## GaAlN2 (P3m1, trigonal)
LDA results
calculated band gap: 3.04 eV

## TiCuRu2 (R3m, rhombohedral)
PET-OMat-S (machine-learned potential) results
remark: without LO-TO splitting
highest zone-center phonon frequency: 238 cm-1

## Mn6AgZnN2 (P4/mmm, tetragonal), +3% [110] uniaxial strain, lateral dimensions fixed
RPBE results
net magnetic moment: 1.24 μB/atom

## GaB2N2Sb (Cm, monoclinic)
PET-OMAD-S (machine-learned potential) results
formation energy: -0.43 eV/atom

## moly disulfide, sheet
r2SCAN results
calculated band gap: 1.70 eV

## Pb2SSe (R-3m)
r2SCAN results
volume: 28.0 Å³/atom

## HfGeSi2Se8 (P3m1, trigonal)
r2SCAN results
formation energy: -0.11 eV/atom

## Cs3MgFe2F9 (P6_3/mmc, hexagonal)
PBE+U results
formation energy: -3.00 eV/atom

## TaNb2WSi4 (R3m, rhombohedral)
PET-OMAD-S (machine-learned potential) results
remark: doubtful: it relaxed to a cell whose proportions differ from the given one's by over 8%
elastic constant C44: 106.2 GPa

## zinc-blende GaAs (F-43m)
r2SCAN+D4 results
volume: 22.5 Å³/atom
experiment: volume 22.59 Å³/atom (diffraction)

## NaLiNbO2 (P3m1), at 10 GPa
WC results
density of states within about 0.2 eV of the Fermi level: 0.325 states/eV per atom

## Zr2SbAs3S12 (Pm)
PBE results
volume: 30.6 Å³/atom

## In2AlGaS6 (P1, triclinic)
r2SCAN results
volume: 24.5 Å³/atom

## InGaSe2 (R3m, rhombohedral)
r2SCAN+D3(BJ) results
calculated smallest direct gap: 0.754 eV

## strontium magnesium molybdenum oxide (I4/m, tetragonal)
PBE results
remark: without LO-TO splitting
highest zone-center phonon frequency: 780 cm-1

## MoSSe (P-6m2, hexagonal), biaxial ε_∥ = -0.75%, (0001) plane
LDA results
calculated band gap: 0.75 eV
experiment: MoSSe (P3m1): optical gap 1.68 eV (film, 1 layer, photoluminescence)

## In2PAs (P-4m2, tetragonal), biaxial ε_∥ = +0.5%, (001) plane
GFN1-xTB (tight binding) results
energy relative to the unstrained cell: 0.248 meV/atom
mean in-plane stress, positive in tension: 0.287 GPa

## In2AlSb3 (C222_1, orthorhombic)
HSE06@PBE results
calculated smallest direct gap: 0.779 eV

## SnSi4C5 (R3m)
PBE+D3 results
hole mass (harmonic mean over directions): 0.616 m_e

## cubic cesium cadmium trichloride (Pm-3m, cubic)
PBEsol results
calculated smallest direct gap: 2.246 eV
experiment: CsCdCl3 (P63/mmc): optical gap 4.75 eV (optical absorption)

## Li2Be2CTe (P4mm, tetragonal), external pressure of 5 GPa
r2SCAN+D3(BJ) results
density of states within about 0.2 eV of the Fermi level: 0.153 states/eV per atom

## Ba2ZrTiO6 (P4/mmm, tetragonal), -1.5% uniaxial deformation along [110]
PBEsol results
volume: 13.5 Å³/atom

## AlB3N4 (Pmm2)
LDA results
calculated band gap: 2.33 eV

## BaHI (P4/nmm), +2.25% shear strain between [100] and [001]
GW (G0W0@LDA) results
calculated smallest direct gap: 3.789 eV